{"compound": "Hf₂IrMn", "space_group": "Fm-3m", "method": "SevenNet-0 (machine-learned potential)", "formation energy [eV/atom]": -0.6}
{"compound": "Ba₂CoFeLa₄", "space_group": "R3m", "system": "superlattice with 2/2 periodicity", "method": "DFT (r2SCAN)", "formation energy [eV/atom]": 0.2}
{"compound": "ordered HfSi₀.₅Ge₀.₅O₄", "space_group": "I-4m2", "system": "superlattice with 1/1 periodicity", "method": "DFT (LDA)", "remark": "doubtful: it includes the strain energy of another functional's geometry", "formation energy [eV/atom]": -3.3}
{"compound": "Mg2CoZn3", "space_group": "R-3m", "method": "optPBE-vdW", "remark": "doubtful: it includes the strain energy of another functional's geometry", "formation energy [eV/atom]": -0.1}
{"compound": "CuRhZr₂", "space_group": "Cmmm", "system": "superlattice with 2/2 periodicity", "method": "BEEF-vdW", "remark": "doubtful", "formation energy [eV/atom]": -0.5}
{"compound": "ordered TiNiSi₀.₅Ge₀.₅", "space_group": "Pmc2₁", "system": "superlattice with 4/4 periodicity", "method": "r2SCAN+rVV10", "formation energy [eV/atom]": -0.8}
{"compound": "Ni2ZnHgGa2", "space_group": "Pmmm", "system": "1 + 1 superlattice", "method": "hybrid DFT (HSE06)", "remark": "doubtful: it includes the strain energy of another functional's geometry", "formation energy [eV/atom]": -0.2}
{"compound": "Cd₅Cu", "space_group": "P4/mmm", "method": "DFT (PBEsol)", "formation energy [eV/atom]": 0.0}
{"compound": "AgCu₂Pt", "space_group": "P2/m", "system": "superlattice with 1/1 periodicity", "method": "DFT (PBEsol)", "formation energy [eV/atom]": 0.0}
{"compound": "AgCuFe₂Pd₄", "space_group": "P4/mmm", "system": "superlattice with 2/2 periodicity", "method": "DFT (PBEsol)", "formation energy [eV/atom]": -0.1}
{"compound": "Ir₅Mn₂Rh₅", "space_group": "Pmma", "system": "superlattice with 2/2 periodicity", "method": "DFT (PBEsol)", "formation energy [eV/atom]": -0.1}
{"compound": "ordered NaSr₀.₅Ca₀.₅Sb", "space_group": "P-4m2", "system": "superlattice with 2/2 periodicity", "method": "hybrid DFT (HSE06)", "formation energy [eV/atom]": -0.9}
{"compound": "Ir₂Rh₂Y₃Zr", "space_group": "P4mm", "system": "superlattice with 2/2 periodicity", "method": "DFT (r2SCAN)", "formation energy [eV/atom]": -0.9}
{"compound": "AuCsHgSeTe", "space_group": "Pmma", "system": "superlattice with 2/2 periodicity", "method": "DFT (r2SCAN)", "formation energy [eV/atom]": -0.6}
{"compound": "BaLu₂O₂", "space_group": "I4/mmm", "method": "SevenNet-0 (machine-learned potential)", "formation energy [eV/atom]": -2.4}
{"compound": "ordered LaZn₀.₅Cd₀.₅Si", "space_group": "Pc", "system": "superlattice with 2/2 periodicity", "method": "PET-MAD-S 1.6 (machine-learned potential)", "formation energy [eV/atom]": -0.6}
{"compound": "CCa₆Mg₂N", "space_group": "P4/mmm", "system": "superlattice with 1/1 periodicity", "method": "LAK", "remark": "doubtful: it includes the strain energy of another functional's geometry", "formation energy [eV/atom]": -0.1}
{"compound": "chalcopyrite CuInS₂", "space_group": "I-42d", "method": "AM05", "formation energy [eV/atom]": -0.5, "measured": "formation enthalpy = -221.7 kJ/mol"}
{"compound": "CdSe", "space_group": "P6₃/mmc", "method": "RPA@PBEsol", "remark": "doubtful: it includes the strain energy of another functional's geometry", "formation energy [eV/atom]": -0.6, "measured": "CdSe (hexagonal, P63mc): formation enthalpy = -136 kJ/mol"}
{"compound": "HfS₂Se₂V", "space_group": "P3m1", "system": "superlattice with 4/4 periodicity", "method": "rVV10", "formation energy [eV/atom]": -1.1}
{"compound": "ordered Ta₀.₅Nb₀.₅S₂", "space_group": "P-6m2", "system": "superlattice with 1/1 periodicity", "method": "r2SCAN+D3(BJ)", "formation energy [eV/atom]": -1.3}
{"compound": "ordered ScCu₂Al₁.₅Ga₁.₅", "space_group": "P6/mmm", "system": "superlattice with 2/2 periodicity", "method": "DFT (r2SCAN)", "formation energy [eV/atom]": -0.3}
{"compound": "BaSiGe", "space_group": "P2/m", "system": "1 + 1 superlattice", "method": "MS-B86bl", "remark": "doubtful: it includes the strain energy of another functional's geometry", "formation energy [eV/atom]": -0.4}
{"compound": "AlNi₂", "space_group": "I4/mcm", "method": "DFT (LDA)", "remark": "doubtful: it includes the strain energy of another functional's geometry", "formation energy [eV/atom]": -0.2}